{"compound": "Mg2CdZnO4", "space_group": "#123", "method": "DFT-LDA", "polycrystalline shear modulus in the Voigt-Reuss-Hill approximation [GPa]": 92.10, "isotropic Young's modulus in the Voigt–Reuss–Hill (VRH) scheme [GPa]": 235.7, "elastic stiffness constant C11 [GPa]": 301.9, "elastic stiffness constant C12 [GPa]": 121.4, "elastic stiffness constant C13 [GPa]": 114.8}
{"compound": "Li2SiO3 (lithium metasilicate)", "space_group": "#36", "system": "-2.4% (001) biaxial strain", "method": "DFT-LDA", "electron effective mass [m₀]": 0.57}
{"compound": "LaSbV2O8", "space_group": "I-4m2", "method": "r²SCAN", "net magnetic moment μ [μB per atom]": 0.0}
{"compound": "Si2GeC", "space_group": "#186", "system": "+4.5% (0001) biaxial strain", "method": "GFN1-xTB (tight binding)", "electronic DOS g(EF) [states/eV per atom]": 0.047, "strain energy [meV atom⁻¹]": 42.13, "average in-plane normal stress (+ tensile, − compressive) [GPa]": 8.305}
{"compound": "InGaP2", "space_group": "R3m", "system": "+2% biaxial strain in the (0001) plane, other dimensions held", "method": "GGA-PBE", "calculated Eg^dir [eV]": 0.430, "experiment": "unstrained InGaP2 (alloy, F-43m): band gap = 1.9 eV (295 K)"}
{"compound": "WReTe4", "system": "2D form", "method": "PET-MAD-S 1.6 (machine-learned potential)", "ΔEf [eV atom⁻¹]": 0.0}
{"compound": "SrCoNO2", "space_group": "#123", "system": "+0.8% uniaxial deformation along [110]", "method": "GGA-PBEsol", "density of states N(E) averaged over approximately EF ± 0.2 eV [states/eV per atom]": 0.741, "strain energy [meV atom⁻¹]": 0.407, "axial stress under uniaxial loading (tensile positive) [GPa]": 1.794}
{"compound": "Au3Ag3In2", "space_group": "#187", "method": "PET-OMat-S (machine-learned potential)", "ΔEf [eV atom⁻¹]": -0.1}
{"compound": "Sc2In2AlN5", "space_group": "Imm2", "method": "DFT-LDA", "mean atomic volume [Å³ per atom]": 11}
{"compound": "SnGeSiN4", "space_group": "#11", "system": "-1% (001) biaxial strain", "method": "MACE-MPA-0+D3(BJ) (machine-learned potential)", "mean atomic volume [Å³ per atom]": 13}
{"compound": "HgGa2S4 (mercury thiogallate)", "space_group": "#40", "method": "GLLB-SC", "calculated electronic band gap [eV]": 1.7, "experiment": "HgGa2S4 (I-4): band gap = 2.79 eV (indirect)"}
{"compound": "HfGeTiSiO8", "space_group": "#119", "system": "at p = 10 GPa", "method": "revTPSS", "electron effective mass [m₀]": 0.39}